Simulation summary

Within DFT-HSE06, rhombohedral NaLiPb2Te3 (space group R3m, rhombohedral) is found to have a theoretical electronic band gap of 1.88 eV.
Within DFT-r2SCAN, orthorhombic TmTl9 (space group Cmmm, orthorhombic) (remark: 4f levels left out) is found to have a theoretical electronic band gap of 0.00 eV.
LiPd4H3 (space group Immm) was studied in DFT-r2SCAN, where its theoretical electronic band gap equals 0.00 eV.
Within DFT-HSE06, Zr2N2Se (space group P63/mmc) is found to have a theoretical electronic band gap of 1.16 eV.
Within DFT-r2SCAN, trigonal Li3SmSb2 (space group P-3m1, trigonal) (remark: 4f levels left out) is found to have a theoretical electronic band gap of 0.00 eV.
Within DD-r2SCANH with spin-orbit coupling, orthorhombic Rb2KNaO2 (space group Ibam, orthorhombic) is found to have a theoretical electronic band gap of 4.93 eV.
triclinic NaNbSi2O7·3H2O (space group P1, triclinic) was studied in DFT-r2SCAN, where its theoretical electronic band gap equals 4.26 eV.
Within DFT-HSE06, rhombohedral Ba2YBiO6 (space group R-3, rhombohedral) is found to have a theoretical electronic band gap of 3.80 eV.
CuAlBr4 (space group P-42c) was studied in HSE06+D3, where its theoretical electronic band gap equals 4.04 eV. Experiment gives CuAlBr4 (P-42c) an optical gap of 4.39 eV (powder, diffuse reflectance onset).
alpha-sodium tetraborate was studied in DFT-HSE06, where its theoretical electronic band gap equals 6.49 eV.
Within DFT-HSE06, triclinic MgGa2Te2Se2 (space group P1, triclinic) is found to have a theoretical electronic band gap of 2.48 eV.
Within DFT-HSE06, LaLuSe3 (space group Cmcm) is found to have a theoretical electronic band gap of 1.11 eV.
monoclinic zinc molybdate (space group P2/c, monoclinic) was studied in DFT-HSE06, where its theoretical electronic band gap equals 3.54 eV. Experimentally, it has a band gap of 3.22 eV (wolframite).
rhombohedral actinium oxyfluoride (space group R-3m, rhombohedral) was studied in DFT-HSE06, where its theoretical electronic band gap equals 5.35 eV.
monoclinic Sb2(AsO4)(PO4) (space group P2_1/m, monoclinic) was studied in DD-r2SCANH with spin-orbit coupling, where its theoretical electronic band gap equals 6.14 eV.
rhombohedral La4Yb (space group R-3m, rhombohedral) was studied in DFT (LDA), where its theoretical electronic band gap equals 0.00 eV.
AgPbSF (space group P4/nmm) was studied in r2SCAN+rVV10, where its theoretical electronic band gap equals 1.67 eV.
Within DFT-HSE06, trigonal Sn2TeCl2 (space group P-3m1, trigonal) is found to have a theoretical electronic band gap of 1.76 eV.
PdTe (space group P63/mmc) was studied in DFT-PBEsol, where its theoretical electronic band gap equals 0.00 eV. Measurements on PdTe (NiAs type, P63/mmc) find a band gap of 0 eV (a metal, no gap).
Within r2SCAN+rVV10, orthorhombic K2NiS2 (space group Cmc2_1, orthorhombic) is found to have a theoretical electronic band gap of 1.03 eV.
SbPO4 (space group P21/m) (start: r²SCAN) was studied in GW (G0W0 from r2SCAN), where its theoretical electronic band gap equals 6.66 eV.
HfO2 (space group Pnma) was studied in DFT-r2SCAN, where its theoretical electronic band gap equals 5.15 eV. When HfO2 (phase not stated) is measured, the band gap is 5.68 eV.
Within DFT-r2SCAN, tetragonal CuThNSe (space group P4/nmm, tetragonal) is found to have a theoretical electronic band gap of 1.60 eV.
Within DFT-PBE, cubic ScRhZn2 (space group Fm-3m, cubic) is found to have a theoretical electronic band gap of 0.00 eV.
Within DFT-HSE06, grumiplucite (Bi2HgS4) (space group C2/m, monoclinic) is found to have a theoretical electronic band gap of 1.90 eV. Measurements on it find a band gap of 1.41 eV (powder, diffuse reflectance).
Within DFT-HSE06, orthorhombic TlIn2Br3 (space group Cmcm, orthorhombic) is found to have a theoretical electronic band gap of 1.81 eV.
tetragonal Li2HgO2 (space group I4/mmm, tetragonal) was studied in DFT-HSE06, where its theoretical electronic band gap equals 4.01 eV.
Within DFT-HSE06, wurtzite-derived Zn3WN4 is found to have a theoretical electronic band gap of 3.85 eV. In experiments on it, the band gap is 4.0 eV (powder, diffuse reflectance).
Within DFT-HSE06, antiperovskite Na3OCl is found to have a theoretical electronic band gap of 3.63 eV.
Within HSE06+D3, orthorhombic BaCuScTe3 (space group Cmcm, orthorhombic) is found to have a theoretical electronic band gap of 0.71 eV.
cubic RbMgScF6 (space group F-43m, cubic) was studied in DFT-HSE06, where its theoretical electronic band gap equals 9.23 eV.
Mg(NH2)2 (space group Ibam) was studied in DFT-HSE06, where its theoretical electronic band gap equals 4.14 eV.